How well do first-principles methods describe SiC3H9Cl (P21/m)?

Volume: calculated: r2SCAN+rVV10 10.77 Å³/atom; SevenNet-0+D3(BJ) (machine-learned potential) 10.27 Å³/atom; r2SCAN+D4 11.02 Å³/atom; PET-OMat-S+D3(BJ) (machine-learned potential) 10.85 Å³/atom; HSE06+D3 11.19 Å³/atom; PET-OMAD-S+D3(BJ) (machine-learned potential) 10.23 Å³/atom; rVV10 10.65 Å³/atom; SCAN+rVV10 10.43 Å³/atom; r2SCAN+D3(BJ) 10.84 Å³/atom; PET-MAD-S 1.6+D3(BJ) (machine-learned potential) 10.72 Å³/atom; r2SCAN+D3(BJ)-ATM 10.98 Å³/atom; r2SCAN+rVV10+SOC 10.77 Å³/atom | expt.: 11.72 Å³/atom (157 K, diffraction)